{"compound": "orthorhombic PtCo₄Ni₃", "space_group": "#25", "system": "+2% biaxial strain in the (010) plane", "method": "PBEsol", "lattice constant a [Å]": 2.575, "lattice constant b [Å]": 3.419, "lattice constant c [Å]": 10.23, "density [g/cm³]": 11.19, "mean distance to the nearest neighbour [Å]": 2.451, "shortest distance from Pt to its first shell of neighbours [Å]": 2.575}
{"compound": "monoclinic CaCuO₂", "space_group": "#11", "system": "at 2 GPa", "method": "r²SCAN", "lattice constant a [Å]": 3.460, "lattice constant b [Å]": 4.388, "lattice constant c [Å]": 6.606, "density [g/cm³]": 4.634, "mean distance to the nearest neighbour [Å]": 1.950}
{"compound": "tetragonal CuCdGe₂As₄", "space_group": "#82", "system": "-2.4% biaxial strain in the (001) plane", "method": "r²SCAN", "lattice constant a [Å]": 5.625, "lattice constant c [Å]": 11.54, "density [g/cm³]": 5.650, "mean distance to the nearest neighbour [Å]": 2.404, "shortest distance from Ge to its first shell of neighbours [Å]": 2.442, "longest distance from Ge to its first shell of neighbours [Å]": 2.454}
{"compound": "monoclinic ordered Zr₀.₅Ti₀.₅PdSi₂", "space_group": "#6", "system": "+1.5% biaxial strain in the (001) plane", "method": "r²SCAN", "lattice constant a [Å]": 4.919, "lattice constant b [Å]": 3.763, "lattice constant c [Å]": 6.799, "density [g/cm³]": 6.126, "mean distance to the nearest neighbour [Å]": 2.498, "shortest distance from Ti to its first shell of neighbours [Å]": 2.512}
{"compound": "orthorhombic NiCuAl₂", "space_group": "#44", "method": "PBEsol", "lattice constant a [Å]": 2.753, "lattice constant b [Å]": 7.774, "lattice constant c [Å]": 4.745, "density [g/cm³]": 5.763, "mean distance to the nearest neighbour [Å]": 2.480}
{"compound": "monoclinic Sr₅N₂Se₂", "space_group": "#12", "system": "at 6 GPa", "method": "HSE06", "lattice constant a [Å]": 13.45, "lattice constant b [Å]": 5.029, "lattice constant c [Å]": 7.568, "density [g/cm³]": 4.841, "mean distance to the nearest neighbour [Å]": 2.579, "shortest distance from N to its first shell of neighbours [Å]": 2.395}
{"compound": "tetragonal Ba₂TlSbO₆", "space_group": "#123", "method": "r²SCAN", "lattice constant a [Å]": 4.198, "lattice constant c [Å]": 8.638, "density [g/cm³]": 7.601, "mean distance to the nearest neighbour [Å]": 2.216}
{"compound": "hexagonal InAl₂C", "space_group": "#194", "method": "r²SCAN", "lattice constant a [Å]": 3.125, "lattice constant c [Å]": 13.94, "density [g/cm³]": 5.093, "mean distance to the nearest neighbour [Å]": 2.319, "shortest distance from Al to its first shell of neighbours [Å]": 2.076, "longest distance from Al to its first shell of neighbours [Å]": 2.076}
{"compound": "rhombohedral CaSn₂", "space_group": "#166", "method": "r²SCAN", "lattice constant a [Å]": 4.463, "lattice constant c [Å]": 16.46, "density [g/cm³]": 4.867, "mean distance to the nearest neighbour [Å]": 3.041}
{"compound": "Fe4GaAl5", "space_group": "P4/mmm", "system": "no spin", "method": "PBEsol", "lattice constant a [Å]": 2.907, "lattice constant c [Å]": 14.46, "density [g/cm³]": 5.815, "mean distance to the nearest neighbour [Å]": 2.466}
{"compound": "orthorhombic V₄W₄Sn", "space_group": "#44", "method": "r²SCAN", "lattice constant a [Å]": 3.145, "lattice constant b [Å]": 9.334, "lattice constant c [Å]": 9.393, "density [g/cm³]": 12.74, "mean distance to the nearest neighbour [Å]": 2.611, "shortest distance from Sn to its first shell of neighbours [Å]": 2.761}
{"compound": "orthorhombic UAu₂", "space_group": "#65", "system": "+2% biaxial strain in the (001) plane", "method": "PBEsol", "lattice constant a [Å]": 4.903, "lattice constant b [Å]": 8.475, "lattice constant c [Å]": 2.880, "density [g/cm³]": 17.54, "mean distance to the nearest neighbour [Å]": 2.843, "shortest distance from Au to its first shell of neighbours [Å]": 2.825}
{"compound": "SrMg2Sb2O8", "space_group": "R-3", "system": "+0.75% biaxial strain in the (0001) plane", "method": "HSE06", "lattice constant a [Å]": 5.216, "lattice constant c [Å]": 22.69, "density [g/cm³]": 4.731, "mean distance to the nearest neighbour [Å]": 1.994, "shortest distance from O to its first shell of neighbours [Å]": 1.850, "longest distance from O to its first shell of neighbours [Å]": 2.085}
{"compound": "tetragonal BaAl₂ZrO₆", "space_group": "#123", "system": "at 5 GPa", "method": "r²SCAN", "lattice constant a [Å]": 3.717, "lattice constant c [Å]": 7.401, "density [g/cm³]": 6.147, "mean distance to the nearest neighbour [Å]": 1.985, "shortest distance from Zr to its first shell of neighbours [Å]": 2.439, "longest distance from Zr to its first shell of neighbours [Å]": 2.628}
{"compound": "rhombohedral ordered Mg₀.₂₅Cd₀.₇₅S₀.₅Se₀.₅", "space_group": "#160", "system": "+3% biaxial strain in the (0001) plane", "method": "HSE06", "lattice constant a [Å]": 4.016, "lattice constant c [Å]": 37.35, "density [g/cm³]": 5.574, "mean distance to the nearest neighbour [Å]": 2.769, "shortest distance from Mg to its first shell of neighbours [Å]": 2.696, "longest distance from Mg to its first shell of neighbours [Å]": 2.784}
{"compound": "orthorhombic NbGeO₄", "space_group": "#65", "method": "r²SCAN", "lattice constant a [Å]": 6.546, "lattice constant b [Å]": 6.655, "lattice constant c [Å]": 2.907, "density [g/cm³]": 6.018, "mean distance to the nearest neighbour [Å]": 1.913, "shortest distance from Nb to its first shell of neighbours [Å]": 2.018}
{"compound": "monoclinic AuPTe", "space_group": "#8", "system": "-2.4% uniaxial strain along [010]", "method": "PBEsol", "lattice constant a [Å]": 7.342, "lattice constant b [Å]": 3.800, "lattice constant c [Å]": 4.656, "density [g/cm³]": 9.090, "mean distance to the nearest neighbour [Å]": 2.474, "shortest distance from Au to its first shell of neighbours [Å]": 2.437}
{"compound": "Sc4Ir3", "space_group": "R-3m", "method": "r²SCAN", "lattice constant a [Å]": 4.518, "lattice constant c [Å]": 22.08, "density [g/cm³]": 9.655, "mean distance to the nearest neighbour [Å]": 2.747}
{"compound": "monoclinic Ta₂Se₃", "space_group": "#11", "method": "r²SCAN", "lattice constant a [Å]": 6.612, "lattice constant b [Å]": 3.425, "lattice constant c [Å]": 9.271, "density [g/cm³]": 9.780, "mean distance to the nearest neighbour [Å]": 2.574, "β of the conventional cell [°]": 104.4, "observed": "a = 6.495, b = 3.408, c = 9.206 Å (cell quoted from ICSD 42982, on the paper's own axes), density = 10.04 g/cm³ (Mo2S3 type, X-ray density, X-ray diffraction)"}
{"compound": "tetragonal Ce₂Ir₃PdSi₄", "space_group": "#115", "system": "at 10 GPa", "method": "PBEsol", "lattice constant a [Å]": 4.046, "lattice constant c [Å]": 9.772, "density [g/cm³]": 11.17, "mean distance to the nearest neighbour [Å]": 2.503, "shortest distance from Si to its first shell of neighbours [Å]": 2.327, "longest distance from Si to its first shell of neighbours [Å]": 2.413}
{"compound": "trigonal Ta₂VSnSe₈", "space_group": "#156", "system": "-1% uniaxial strain along [11-20]", "method": "r2SCAN+rVV10", "lattice constant a [Å]": 3.577, "lattice constant c [Å]": 25.14, "density [g/cm³]": 6.984, "mean distance to the nearest neighbour [Å]": 2.595, "shortest distance from Sn to its first shell of neighbours [Å]": 2.641, "longest distance from Sn to its first shell of neighbours [Å]": 2.653}
{"compound": "hexagonal Co₃Si", "space_group": "#194", "system": "-3% uniaxial strain along [1-100]", "method": "r²SCAN", "lattice constant a [Å]": 4.796, "lattice constant c [Å]": 3.931, "density [g/cm³]": 8.517, "mean distance to the nearest neighbour [Å]": 2.392, "shortest distance from Co to its first shell of neighbours [Å]": 2.391, "longest distance from Co to its first shell of neighbours [Å]": 2.475, "observed": "unstrained Co3Si (P63/mmc): a = 4.98, c = 4.07 Å (powder)"}
{"compound": "orthorhombic Ge₃SeTe₂", "space_group": "#59", "system": "-2.4% uniaxial strain along [100]", "method": "r²SCAN", "lattice constant a [Å]": 4.057, "lattice constant b [Å]": 12.57, "lattice constant c [Å]": 5.972, "density [g/cm³]": 6.021, "mean distance to the nearest neighbour [Å]": 2.770, "shortest distance from Te to its first shell of neighbours [Å]": 2.905}
{"compound": "orthorhombic ZnSnBi₂", "space_group": "#59", "method": "r²SCAN", "lattice constant a [Å]": 3.413, "lattice constant b [Å]": 6.086, "lattice constant c [Å]": 10.59, "density [g/cm³]": 9.089, "mean distance to the nearest neighbour [Å]": 3.001, "shortest distance from Zn to its first shell of neighbours [Å]": 2.968}
{"compound": "rhombohedral KAgC₂N₂", "space_group": "#166", "system": "-2% uniaxial strain along [1-100]", "method": "PBEsol", "lattice constant a [Å]": 4.125, "lattice constant c [Å]": 27.97, "density [g/cm³]": 2.373, "mean distance to the nearest neighbour [Å]": 1.586, "shortest distance from Ag to its first shell of neighbours [Å]": 2.008, "longest distance from Ag to its first shell of neighbours [Å]": 2.008, "observed": "unstrained KAgC2N2 (P-31c): density = 2.36 g/cm³"}
{"compound": "rhombohedral ScGe₂BiTe₅", "space_group": "#160", "method": "r2SCAN+rVV10", "lattice constant a [Å]": 4.179, "lattice constant c [Å]": 54.27, "density [g/cm³]": 6.295, "mean distance to the nearest neighbour [Å]": 2.890}
{"compound": "InYAl2N4", "space_group": "P3m1", "system": "+1.5% biaxial strain in the (0001) plane", "method": "PBEsol", "lattice constant a [Å]": 3.421, "lattice constant c [Å]": 10.78, "density [g/cm³]": 4.767, "mean distance to the nearest neighbour [Å]": 1.989, "shortest distance from Y to its first shell of neighbours [Å]": 2.140, "longest distance from Y to its first shell of neighbours [Å]": 2.289}
{"compound": "Cd2Zn3S2Te3", "space_group": "R3m", "system": "+1% biaxial strain in the (0001) plane", "method": "HSE06", "lattice constant a [Å]": 4.305, "lattice constant c [Å]": 52.15, "density [g/cm³]": 5.165, "mean distance to the nearest neighbour [Å]": 2.569, "shortest distance from Te to its first shell of neighbours [Å]": 2.641, "longest distance from Te to its first shell of neighbours [Å]": 2.808}
{"compound": "monoclinic HfVPt₂Se₈", "space_group": "#10", "system": "spins alternating (001) planes", "method": "r2SCAN+D3(BJ)", "lattice constant a [Å]": 6.219, "lattice constant b [Å]": 3.679, "lattice constant c [Å]": 11.63, "density [g/cm³]": 7.808, "mean distance to the nearest neighbour [Å]": 2.538}
{"compound": "tetragonal Sc₄ZrAg₅", "space_group": "#123", "method": "r²SCAN", "lattice constant a [Å]": 3.401, "lattice constant c [Å]": 17.25, "density [g/cm³]": 6.744, "mean distance to the nearest neighbour [Å]": 2.950}
{"compound": "Ga3Al3As2Sb4", "space_group": "P3m1", "method": "r²SCAN", "lattice constant a [Å]": 4.238, "lattice constant c [Å]": 20.98, "density [g/cm³]": 4.717, "mean distance to the nearest neighbour [Å]": 2.565, "shortest distance from As to its first shell of neighbours [Å]": 2.467, "longest distance from As to its first shell of neighbours [Å]": 2.560}
{"compound": "monoclinic Zr₂NiS₄", "space_group": "#8", "system": "-4.5% uniaxial strain along [010]", "method": "r²SCAN", "lattice constant a [Å]": 13.49, "lattice constant b [Å]": 3.521, "lattice constant c [Å]": 6.384, "density [g/cm³]": 4.643, "mean distance to the nearest neighbour [Å]": 2.351, "shortest distance from Zr to its first shell of neighbours [Å]": 2.541}